First-principles data

| Compound | Space group | Case | Method | Remark | Result | observed |
|---|---|---|---|---|---|---|
| FeCoPtNi | Pmmm | +1% uniaxial deformation along [010] | DFT-PBEsol | doubtful | mean magnitude of the group velocity on the Fermi surface 3.441 10⁵ m/s | - |
| Nowotny–Juza LiZnP | - | biaxial ε$_∥$ = -2%, (001) plane | PET-OMAD-S (machine-learned potential) | - | mean atomic volume 15 Å^3/atom | unstrained LiZnP (F-43m): volume 16.08 Å³/atom (diffraction) |